Calculations on P substituting for N in delta-WN (P-6m2) (1 in 18) with DFT-PBEsol yield a substitution energy of 1.2 eV.

Calculations on a neutral Al vacancy in Ti4CdAlC2 (P-6m2) (32-atom cell) with DFT-PBE yield an average displacement of first-nearest-neighbor atoms away from the defect site of 0.007 angstrom and a largest host-atom relaxation distance of 0.032 angstrom.

With LAK, we obtain for the (100) surface of Li3Cl2I (I4/mmm) (9.7 Å film) (remark: doubtful: the cell's symmetry or starting geometry may have kept it from a lower structure) an ionization potential of 5.2 eV.

With HSEsol, we obtain for the (11-20) α-GeTe surface (4.2 Å film) a calculated E_gap of 1.0 eV. When bulk GeTe (distorted rock salt, R3m) is measured, the band gap is 0.6 eV.

Calculations on a 2D sheet of GeSb2STe3 (R3m) (1 layer) with DFT (LDA) (remark: doubtful) yield a CBM depth below vacuum of 4.2 eV.

Calculations on a neutral Ge vacancy in zinc-blende SiGe (F-43m) (32-atom cell, Ge-rich) with MACE-MPA-0 (machine-learned potential) yield a defect formation enthalpy ΔHf of 2.5 eV.

With PET-OMat-S (machine-learned potential), we obtain for Hg3ZnCdSeTe4 (Cm) an average volume per atom of 34 A^3/atom.

Calculations on WVC2 (Pmm2) with MACE-MPA-0 (machine-learned potential) yield a Hill shear modulus of 187.5 GPa, a modulus of elasticity (Hill average) of 486.1 GPa and a ν_VRH of 0.296.

With DFT-PBEsol, we obtain for Sb substituting for Ge in a sheet of GeSc2Te4 (1 in 4) a unit cell dimension a of 4.121 angstrom, a vertical distance between the top and bottom atoms of 10.39 angstrom, an avg. dopant–NN distance (6 neighbors) of 3.042 angstrom and a relative variation of the area per atom of 0.598 %.

Calculations on the (11-20) ordered ZnS0.5Se0.5 surface (P3m1) (7.9 Å film) with DFT-PBE yield a surface energy per unit area of 0.3 J/m².

With SevenNet-0 (machine-learned potential), we obtain for a neutral F interstitial in LuScSi2O7 (C2) (33-atom cell, from the pure elements) a defect formation enthalpy ΔHf of -1.0 eV.

With optB88-vdW, we obtain for orthorhombic PtSi (Pnma) an electronic DOS in a window of about ±0.2 eV centered on the Fermi energy of 0.240 states/eV per atom.

With DFT-PBEsol, we obtain for PbCdTe2 (R-3m) a unit cell dimension a of 4.406 angstrom, a unit-cell edge length c of 21.48 angstrom, a ρ_calc of 7.930 g cm⁻³, an average distance from each atom to its closest neighbor of 3.067 angstrom and a minimum distance between any two atoms of 3.021 angstrom.

With DFT-r2SCAN, we obtain for the (1 1 0) Ru2PtNi surface (P4mm) (3.8 Å film) an electronic DOS in a window of about ±0.2 eV centered on the Fermi energy of 1.431 states/eV per atom.

With DFT-PBE, we obtain for a sheet of Pt2S2SeTe (P3m1) (2 layers) (remark: doubtful) an electronic DOS in a window of about ±0.2 eV centered on the Fermi energy of 0.151 states/eV per atom.

Calculations on a neutral Al-on-Ga antisite in ScGaAl2O6 (R3) (40-atom cell, from the pure elements) with DFT-PBEsol yield a defect formation enthalpy ΔHf of -2.8 eV.

Calculations on SnGeSb4Te8 (P2/m) with HSE06@PBE (remark: doubtful: the step to a band edge, which was taken from another method's bands, may not hold here) yield a calculated E_gap of 0.4 eV.

Calculations on YRu2Si2 (I4/mmm) with DFT-r2SCAN yield an electronic DOS in a window of about ±0.2 eV centered on the Fermi energy of 0.458 states/eV per atom.

With DFT-PBEsol, we obtain for a (001) film of GeO2 (about 11 Å thick, with Se for the outermost O) an ionization potential of 6.0 eV.

With DFT-PBE, we obtain for the (1 0 0) ordered In0.5Ga0.5S surface (Pmn2_1) (5.7 Å film) a calculated E_gap of 0.7 eV.

Calculations on the (11-20) surface of Pb4C3Ge (P3m1) (9.8 Å film) with DFT-PBE yield a CBM depth below vacuum of 4.1 eV.

Calculations on the (11-20) MoSiC2 surface (P6_3mc) (7.8 Å film) with MACE-MPA-0 (machine-learned potential) yield a surface energy per unit area of 2.1 J/m².

Calculations on the (0 1 0) ZrNb2 surface (Fmmm) (19.7 Å film) with DFT-PBE yield an average distance from each atom to its closest neighbor of 2.821 angstrom, a slab thickness between the outermost nuclei of 17.47 angstrom and a minimum distance between any two atoms of 2.719 angstrom.

With DFT-r2SCAN, we obtain for a neutral Ge self-interstitial in ordered Ge0.75Si0.25 (P3m1) (32-atom cell) (remark: doubtful: the cell, or its vacuum, may be too small for this result) a largest host-atom relaxation distance of 1.578 angstrom.

With DFT-PBE, we obtain for the (0001) surface of HfZr3 (P63/mmc) (5.1 Å film) an electronic DOS in a window of about ±0.2 eV centered on the Fermi energy of 1.684 states/eV per atom.

Calculations on a neutral N monovacancy (site 2 of 5) in ordered Sc0.625Al0.375N (P-6m2) (48-atom cell) with DFT-HSE06 yield a calculated largest eigenvalue gap in the neighborhood of the Fermi level of 1.613 eV and a calculated energy gap between occupied and unoccupied states of 0.000 eV.

With DFT-PBEsol, we obtain for the (1 1 0) IrCoCdSi surface (P4mm) (8.0 Å film) a magnetic moment of 0.2 μB per atom.

Calculations on the (0 0 1) PtSn4 surface (Ccce) (12.7 Å film) with WC (remark: doubtful: it includes the strain energy of another functional's geometry) yield a surface energy per unit area of 0.8 J/m².

Calculations on the (001) surface of rock-salt PbSe (Fm-3m) (15.3 Å film) with DFT-PBEsol yield an average distance from each atom to its closest neighbor of 2.930 angstrom, a slab thickness between the outermost nuclei of 12.07 angstrom and a minimum distance between any two atoms of 2.881 angstrom.

With PET-MAD-S 1.6 (machine-learned potential), we obtain for the (0 0 1) Bi2Se3 surface (Pnma) (11.4 Å film) a surface energy per unit area of 0.3 J/m².

Calculations on a (100) thin film of ordered PtGe0.5Si0.5 (about 7 Å thick (on the ordered crystal's own axes), with Ti for the outermost Ge) with DFT-PBEsol yield a calculated E_gap of 0.0 eV.

Calculations on the (11-20) ordered PbTe0.5S0.5 surface (R-3m) (6.5 Å film) with DFT-r2SCAN (remark: doubtful: the gap is so narrow that the bands may be crossed or inverted) yield a calculated E_gap of 0.1 eV.